Computed values

| Compound | Space group | Case | Functional | Result | experimental value |
|---|---|---|---|---|---|
| chalcopyrite ZnSiAs2 | I-42d | - | DD-RSH-CAM | calculated minimum direct energy gap 1.784 eV | smallest direct gap = 2.13 eV (chalcopyrite, 298 K) |
| Te₂Se | P6₃mc, hexagonal | uniaxially strained by +3% along [1-100], zero transverse strain | r2SCAN+D3(BJ) | calculated minimum direct energy gap 0.654 eV | - |
| ordered Sc₀.₂Ga₀.₄Al₀.₄N | R3m, rhombohedral | - | r2SCAN | calculated minimum direct energy gap 3.052 eV | - |
| TiIrZnAl | F-43m, cubic | [111] axis strained uniaxially by -1% | rSCAN | calculated minimum direct energy gap 1.050 eV | - |
| ordered Sn₀.₅Ge₀.₅O₂ | I-4m2, tetragonal | - | LDA | calculated minimum direct energy gap 1.654 eV | - |
| CsK2BiF6 | R3 | at 6 GPa | evGW@r2SCAN | calculated minimum direct energy gap 8.737 eV | - |
| Rb₂FCl | R-3m, rhombohedral | - | M06-2X | calculated minimum direct energy gap 7.999 eV | - |
| Rb₂ZrF₄Cl₂ | C2/m, monoclinic | at the lattice parameters of Rb₂TiF₄Cl₂ | HSE06 | calculated minimum direct energy gap 6.761 eV | - |
| monoclinic Cu₂SnS₃ | - | [001] axis strained uniaxially by +0.5% | HSE06 | calculated minimum direct energy gap 0.541 eV | - |
| La₆MoO₁₂ | R-3, rhombohedral | (10-10) in-plane biaxial strain of -0.75% | HSEsol | calculated minimum direct energy gap 3.707 eV | - |
| Sn₃SeS₅ | P3m1, trigonal | under biaxial strain of +1.5% in the (0001) plane, other dimensions fixed | HSE06+D3(BJ) | calculated minimum direct energy gap 2.174 eV; energy relative to the unstrained structure 5.390 meV/atom; average in-plane stress (tensile positive) 2.510 GPa | - |
| BaGeAs₂O₈ | C2/m, monoclinic | (001) in-plane biaxial strain of -1% | DD-r2SCANH | calculated minimum direct energy gap 7.213 eV | - |
| ScYO₃ | R-3, rhombohedral | at the lattice parameters of ScInO₃ | GW (G0W0@r2SCAN) | calculated minimum direct energy gap 6.760 eV | - |
| B4N2PAs | P3m1 | +1.5% shear strain between [11-20] and [0001] | GFN1-xTB (tight binding) | calculated minimum direct energy gap 0.305 eV | - |
| PNO | Cc, monoclinic | under biaxial strain of +3% in the (001) plane, other dimensions fixed | vdW-DF-C09 | calculated minimum direct energy gap 5.349 eV | - |
| TeO₂ | C2, monoclinic | P = 6 GPa | DD-r2SCANH | calculated minimum direct energy gap 4.274 eV | TeO2 (alpha-TeO2 (paratellurite), P41212) at ambient pressure: smallest direct gap = 3.79 eV (powder, diffuse reflectance spectroscopy) |